DFT results

ordered ZnS0.25Se0.25Te0.5 (P3m1, trigonal) was studied in r2SCAN+D3(BJ), where its computed Eg (direct) equals 0.994 eV.

AlBN2 (R3m) (-0.75% uniaxial strain along [0001]) was studied in PBEsol, where its cell volume per atom equals 8 A^3/atom.

Within AM05, ScTiAl6 (P4/mmm) is found to have a D(E) averaged from about 0.2 eV below to about 0.2 eV above EF of 0.368 states/eV per atom.

ordered HgSi0.25Ge0.75Te (P3m1, trigonal) ((0001) plane strained biaxially by -2.25%, remaining dimensions unchanged) was studied in v2-sregTM, where its D(E) averaged from about 0.4 eV below to about 0.4 eV above EF equals 0.263 states/eV per atom.

Within LDA, Rb3BiF6 (R3, rhombohedral) is found to have a conduction-band effective mass of 1.91 m₀.

InRhF6 (R-3, rhombohedral) was studied in PET-MAD-S 1.6+D3(BJ) (machine-learned potential), where its VRH shear modulus G equals 28.18 GPa, its E_Hill equals 71.33 GPa, its single-crystal elastic constant C11 equals 77.34 GPa, its single-crystal elastic constant C12 equals 20.60 GPa, its single-crystal elastic constant C13 equals 45.46 GPa and its single-crystal elastic constant C33 equals 96.75 GPa.

Within TASK, Ge3C (P3m1, trigonal) (biaxially strained by -1.6% in the (10-10) plane) is found to have a D(E) averaged from about 0.2 eV below to about 0.2 eV above EF of 0.091 states/eV per atom.

Within PBEsol, AgCu2PSe4 (I-42m, tetragonal) is found to have a single-crystal elastic constant C44 of 25.14 GPa, a Poisson's ratio νH in the Hill approximation of 0.365, a longitudinal sound velocity vl (polycrystalline) of 4.151 km s⁻¹, an aggregate shear-wave velocity VS of 1.912 km s⁻¹ and a ΘD (elastic) of 231.7 K.

chalcopyrite MgSiAs2 was studied in HSE06, where its computed band gap equals 1.8 eV. As measured, MgSiAs2 (I-42d) has a band gap of 1.83 eV.

LaYAgZn (P4mm, tetragonal) was studied in r2SCAN, where its D(E) averaged from about 0.2 eV below to about 0.2 eV above EF equals 0.858 states/eV per atom, its Fermi-surface average of vF equals 3.044 10⁵ m/s, its direction-averaged ωp equals 3.524 eV, its ωp (basal plane) equals 3.676 eV, its Drude plasma energy ħω_p along the c axis equals 3.197 eV and its ρ × λ (directional average) equals 15.83 10⁻¹⁶ Ω m².

Within PET-OMAD-S (machine-learned potential), Ag4In (I4/m) is found to have a VRH shear modulus G of 27.33 GPa, an E_Hill of 74.82 GPa, a single-crystal elastic constant C11 of 126.2 GPa, a single-crystal elastic constant C12 of 75.27 GPa, a single-crystal elastic constant C13 of 84.19 GPa and a single-crystal elastic constant C33 of 116.9 GPa.

Within PBEsol, CaCdO2 (P3121, trigonal) is found to have a formation energy of -1.9 eV atom⁻¹.

GaAlP2 (P-4m2) (-1.6% biaxial strain in the (110) plane) was studied in PET-OMat-S (machine-learned potential), where its strain-induced change in total energy equals 4.476 meV/atom and its average in-plane stress (tensile positive) equals -2.162 GPa.

LiNbO2 (P63/mmc, hexagonal) (biaxially strained by -1% in the (10-10) plane) was studied in PBEsol, where its cell volume per atom equals 9 A^3/atom. Measurements on unstrained LiNbO2 (P63/mmc) find a volume of 9.66 Å³/atom (diffraction).

Pb4Zr3O10 (I4/mmm, tetragonal) was studied in HISS, where its frequency of the lowest Γ-point optical mode (negative values denote imaginary frequencies) equals -126.2 cm⁻¹.

Within vdW-DF2, Ag2CuTaTe4 (P-42m, tetragonal) is found to have a hole effective mass (harmonic mean over directions) of 0.758 m₀, a VRH shear modulus G of 8.95 GPa, an E_Hill of 22.90 GPa, a single-crystal elastic constant C11 of 30.82 GPa and a single-crystal elastic constant C12 of 9.16 GPa.

PdPt5Ag2 (Immm) was studied in WC, where its D(E) averaged from about 0.2 eV below to about 0.2 eV above EF equals 0.969 states/eV per atom.

Within r2SCAN+D3(BJ), Ca3In2O6 (I4/mmm, tetragonal) is found to have a conduction-band effective mass of 0.34 m₀.

Within HSEsol, ordered Sr0.5Ca0.5Al0.5Ga0.5 (F-43m, cubic) (remark: without LO-TO splitting) is found to have a highest phonon wavenumber at q = 0 (without LO–TO splitting) of 194 cm⁻¹.

Sc2ZrMg (Pmmm, orthorhombic) was studied in HSE06 (remark: doubtful: the average over energy may be far from the value at the Fermi level itself, and can even change the other way), where its D(E) averaged from about 0.2 eV below to about 0.2 eV above EF equals 1.178 states/eV per atom.

Ni2AuGa (Fm-3m, cubic) was studied in HSE06 (remark: without LO-TO splitting), where its highest phonon wavenumber at q = 0 (without LO–TO splitting) equals 213 cm⁻¹.

Tl2H2I3Br (Fmm2, orthorhombic) (biaxially strained by +0.5% in the (001) plane) was studied in r2SCAN, where its computed Eg (direct) equals 2.387 eV.

Within PBEsol, Na3AlP2 (Ibam, orthorhombic) (remark: without LO-TO splitting) is found to have a highest phonon wavenumber at q = 0 (without LO–TO splitting) of 405 cm⁻¹.

GaB2P3 (P3m1, trigonal) (pressurized to 8 GPa) was studied in HSE06, where its computed Eg (direct) equals 2.196 eV.

LaScAl2 (P4/mmm, tetragonal) was studied in BEEF-vdW (remark: without LO-TO splitting), where its highest phonon wavenumber at q = 0 (without LO–TO splitting) equals 252 cm⁻¹.

Within HISS+SOC, SrRhSi (P4/nmm, tetragonal) is found to have a D(E) averaged from about 0.2 eV below to about 0.2 eV above EF of 0.400 states/eV per atom.

Within HSE06, Al5PAs4 (I-4m2) is found to have a computed Eg (direct) of 2.296 eV.

ScWN3 (R3c, rhombohedral) was studied in SevenNet-0 (machine-learned potential) (remark: without LO-TO splitting), where its highest phonon wavenumber at q = 0 (without LO–TO splitting) equals 661 cm⁻¹.

Within HSE06, NaBrF2 (P63/mmc, hexagonal) (pressurized to 4 GPa) is found to have a computed Eg (direct) of 2.920 eV.

GaAl3As2Bi2 (P3m1) was studied in HSE06, where its computed band gap equals 0.0 eV.

Within r2SCAN, Ta5Co (Cmmm, orthorhombic) (remark: without LO-TO splitting) is found to have a highest phonon wavenumber at q = 0 (without LO–TO splitting) of 198 cm⁻¹.

Within PBEsol, Hf2ScCu3Al6 (C2/m) is found to have a D(E) averaged from about 0.4 eV below to about 0.4 eV above EF of 0.406 states/eV per atom, a VRH shear modulus G of 77.27 GPa, an E_Hill of 189.4 GPa, an ω_max(Γ) of the simulation cell of 388.3 cm⁻¹, a formation energy referenced to the P4/mmm phases of HfCuAl2 and ScCuAl2 of -3.063 meV/atom and a Poisson's ratio νH in the Hill approximation of 0.226.